Calculations on HfGaAl2 [I4/mmm, no. 139] with r2SCAN-L yield a volume of 16.9 Å³/atom. With WC, we obtain for CuPt-ordered GaAlAs2 [R3m] (at 1 GPa) a volume of 22.8 Å³/atom. Calculations on Sc2CH2 [P-3m1] (+0.5% biaxial strain in the (0001) plane) with DFT-r2SCAN yield a volume of 10.9 Å³/atom. With DFT (LDA), we obtain for Ca4BiSeSI [I-4m2, no. 119] a volume of 27.6 Å³/atom. Calculations on Rb2Na2ThO4 [C2/m, no. 12] with DFT-PBEsol yield a volume of 19.3 Å³/atom. In experiments on Ca2Ta2O7 (Fd-3m), the volume is 12.67 Å³/atom (diffraction). With DFT-r2SCAN, we obtain for calcium pyrotantalate [C2/m, no. 12] a volume of 16.0 Å³/atom. With rVV10, we obtain for tin disulfide [R-3m, no. 166] a volume of 23.6 Å³/atom. Calculations on Ba4MgSn [P4/mmm, no. 123] with DFT-PBEsol yield a volume of 45.1 Å³/atom.